Simulation summary

According to MACE-MPA-0+D3(BJ) (machine-learned potential), Ag2TlBiI4Br2 (space group P1) has a lowest optical phonon at the zone centre (negative if imaginary) of 21.73 cm⁻¹.
At the DFT (PBEsol) level, RbKAlF5 (space group Pmmm) shows an elastic Debye temperature of 294.2 K.
At the DFT (PBEsol) level, W2AuPd3 (space group Pmm2) (uniaxial strain ε = +1.6% along [001]) shows a volume of 15.1 Å³ per atom.
According to r2SCAN meta-GGA, thortveitite (scandium disilicate) (space group C2/m) (uniaxial strain ∥ [001]: +1%, transverse dimensions constant) (remark: without LO-TO splitting) has a top optical phonon of 1151 cm⁻¹.
According to r2SCAN meta-GGA, Au2InPdSb2 (space group R3m) has a density of states within about 0.2 eV of the Fermi level of 0.471 states/eV per atom.
Measurements on unstrained CuSbS2 (Pnma) find a volume of 20.69 Å³/atom (diffraction). At the DFT (PBEsol) level, chalcostibite CuSbS2 (space group Pnma) (-2.4% biaxial strain in the (001) plane) shows a volume of 19.5 Å³ per atom.
In experiments on NbSn0.3333 (alloy, Pm-3n), the formation enthalpy is -21.59 kJ/mol (298 K, Knudsen effusion mass spectrometry at high temperature). At the HSE06 hybrid DFT level, A15 Nb3Sn (space group Pm-3n) shows an energy of formation of -0.27 eV per atom.
According to HSE06 hybrid DFT, TaS (space group R-3m) has a volume of 15.4 Å³ per atom.
At the PBEsol+D3(BJ) level, LuFClI (space group R3m) (remark: doubtful) shows a hole mass (harmonic mean over directions) of 0.560 m_e.
According to mBEEF, Zr3Pt3Ge2C (space group I-4m2) has a mean electron mass of 0.15 electron masses.
According to r2SCAN+rVV10, TiMoIr3Co3 (space group P-4m2) has a volume of 12.8 Å³ per atom.
At the r2SCAN+SOC level, CuHg2InTe4 (space group Cm) shows an energy of formation of -0.27 eV per atom.
According to DFT (PBEsol), AgCd2InS4 (space group I-42m) (under biaxial strain of -4.5% in the (001) plane, other dimensions fixed) (remark: without LO-TO splitting) has a top optical phonon of 351 cm⁻¹.
According to DFT-LDA, W2IrNi (space group P4/mmm) has a density of states within about 0.2 eV of the Fermi level of 0.821 states/eV per atom and a mean Fermi velocity of 4.199 10⁵ m/s.
According to rVV10, MgAg2SnS4 (space group P-42m) (remark: doubtful: the gap is so narrow that the bands may be inverted) has a mean electron mass of 0.10 electron masses.
At the MACE-MPA-0 (machine-learned potential) level, BaRuRhP2 (space group I-4m2) (remark: without LO-TO splitting) shows a top optical phonon of 325 cm⁻¹.